DFT results

* AcMo₆S₈ (R3̄, #148): r2SCAN meta-GGA modulus of rigidity 43 GPa, E 110 GPa
* argutite (GeO₂): G0W0@r2SCAN (with r2SCAN's spin-orbit coupling added) calculated minimum direct band gap (G0W0+SOC) 4.49 eV, calculated Eg,dir − Eg (G0W0+SOC) 0.00 eV
* Ag₈MnIn₇Te₁₂Se₃I (P1, #1): r2SCAN+rVV10 ΔHf -0.35 eV/atom
* KLa₁₂BiSn₂O₂₄ (R3, #146): r2SCAN meta-GGA ΔHf -3.10 eV/atom
* CaTi₂O₄ (Cmcm, #63): r2SCAN meta-GGA V/N 10.7 Å3/atom [measured: volume = 10.87 Å³/atom (diffraction)]
* CsIO₃ (R3m, #160): r2SCAN meta-GGA crystallographic density Dx 4.96 g cm⁻³, energy relative to competing phases -84 meV atom⁻¹, cohesive energy of the solid 3.11 eV/atom [measured: CsIO3 (perovskite type, Pm-3m): density = 5.049 g/cm³ (X-ray cell volume)]
* YbCu₂ (Fd3̄m, #227): r2SCAN meta-GGA calculated band gap 0.00 eV
* ZnBeO₂ (I4̄2d, #122): r2SCAN meta-GGA crystallographic density Dx 4.93 g cm⁻³, energy relative to competing phases 43 meV atom⁻¹, cohesive energy of the solid 5.00 eV/atom